formula  symmetry  case  functional  remark  result  lab value
CrPd2  P2_1/m  -2.4% biaxial strain in the (001) plane  r2SCAN meta-GGA  -  density of states within about 0.4 eV of the Fermi level 0.944 states/eV per atom; largest spin moment on one atom 3.355 μB  -
Co2Cu3Ni2  Imm2  -  HSE06 hybrid DFT  -  net moment 0.75 μB per atom  -
Sc4RuCo  I422  at 4 GPa  DFT (PBEsol)  -  elastic constant C33 190.1 GPa; elastic constant C44 13.46 GPa; Poisson's ratio (Hill average) 0.386; longitudinal speed of sound in a polycrystal 5.347 km/s; transverse speed of sound in a polycrystal 2.308 km/s; elastic Debye temperature 296.9 K  -
CrRuTi2  Fm-3m  -  SevenNet-l3i5 (machine-learned potential)  -  energy of formation -0.44 eV per atom  -
ClEu2H3  P-3m1  -  LDA+U  -  net moment 2.33 μB per atom  -
GaO6ScY2  R-3  -  SevenNet-l3i5+D3(BJ) (machine-learned potential)  -  energy of formation -3.15 eV per atom  -
BaO3Sb  C2/m  +2.25% uniaxial strain along [001]  PET-OMat-S (machine-learned potential)  -  volume 15.9 Å³ per atom  -
BiMn2Na3O6  C2  +2.25% biaxial strain in the (001) plane  r2SCAN meta-GGA  -  calculated band gap 1.28 eV  -
Fe3PtNi4  C2/m  -  r2SCAN meta-GGA  -  net moment 1.49 μB per atom  -
AsF5Mg  Immm  -  PET-MAD-S 1.6 (machine-learned potential)  -  energy of formation -2.70 eV per atom  -
β-NOTa  P2_1/c  +2.25% shear strain between [001] and [010]  r2SCAN meta-GGA  -  energy relative to the unstrained cell 1.932 meV/atom; shear stress 2.575 GPa  -
IrMoNb2  Fm-3m  -  SOGGA11  -  bulk modulus 230 GPa  -
Co2MnPt9  P4/mmm  -  HSE06 hybrid DFT  -  calculated band gap 0.00 eV  -
Ga2NaYZn2  P-3m1  -  optB88-vdW  doubtful: it includes the strain energy of another functional's geometry  energy of formation -0.35 eV per atom  -
IrMoO6Ru  P-3m1  P-3m1 order with 0% unlike pairs  DFT-LDA  doubtful: it includes the strain energy of another functional's geometry  energy of formation -1.43 eV per atom  -
BrI3K2Sn  I4mm  -  DFT (PBEsol)  -  energy of formation -1.22 eV per atom  -
Ni2Sb2Zr  I4/mmm  -  MS-PBEl  -  density of states within about 0.2 eV of the Fermi level 0.505 states/eV per atom  -
Cs2GeSnSrTe4  Cm  -  HSE06 hybrid DFT  -  calculated smallest direct gap 1.366 eV  -
Br2ClHNa4  P2/m  -  PET-OMAD-S (machine-learned potential)  -  shear modulus (Hill average) 12.60 GPa; Young's modulus (Hill average) 31.83 GPa; Poisson's ratio (Hill average) 0.263; longitudinal speed of sound in a polycrystal 3.848 km/s; transverse speed of sound in a polycrystal 2.181 km/s; elastic Debye temperature 255.4 K  -
FeMn3Pt4  P4/mmm  -  DFT (PBEsol)  not the ground state  transverse speed of sound in a polycrystal 2.236 km/s; elastic Debye temperature 308.5 K  -
CuHfRh2  P4/mmm  -  HSE12s  -  calculated band gap 0.00 eV  -
Cu4Sn  R-3m  -  PET-OMat-S (machine-learned potential)  -  energy of formation 0.27 eV per atom  -
ordered ZrS1.25Te0.75  Pm  -  PET-MAD-S 1.6 (machine-learned potential)  doubtful: it includes the strain energy of another functional's geometry  energy of formation -1.55 eV per atom  -
BiCl6CoRb  P312  spins ferromagnetic  DFT-LDA  -  largest spin moment on one atom 2.380 μB  -
Ag3F7Fe  Cmmm  +5.4% shear strain between [100] and [001]  DFT (PBEsol)  -  density of states within about 0.4 eV of the Fermi level 0.518 states/eV per atom; spin polarisation near the Fermi level 34.52 %; largest spin moment on one atom 3.983 μB; energy relative to the unstrained cell 1.063 meV/atom; shear stress 0.573 GPa  -
As2TiV  Pmc2_1  -  HSE06 hybrid DFT  -  volume 15.8 Å³ per atom  -
BaO6PbTi2  Amm2  +2.4% uniaxial strain along [010], other dimensions held  DFT (PBEsol)  -  energy relative to the unstrained cell 5.223 meV/atom; uniaxial stress, positive in tension 5.661 GPa  -
GeRh8  I4/mmm  +3% biaxial strain in the (110) plane, other dimensions held  HSE06 hybrid DFT  -  density of states within about 0.2 eV of the Fermi level 1.073 states/eV per atom  -
C8H6N2O2S4  P-1  at 1 GPa  HSE06+D3  -  longest distance from S to its first shell of neighbours 1.739 Å; change in volume -7.123 %  -
spinel CdGa2O4  -  at 4 GPa  B1WC  -  calculated smallest direct gap 3.361 eV  CdGa2O4 (Fd-3m) at ambient pressure: band gap = 3.5 eV (powder, diffuse reflectance)
Cu3FeTa4  Pmmm  -  WC  doubtful: it includes the strain energy of another functional's geometry  energy of formation 0.13 eV per atom  -
Ni3AgCu2  P3m1  -  DFT (PBEsol)  -  energy of formation 0.14 eV per atom  -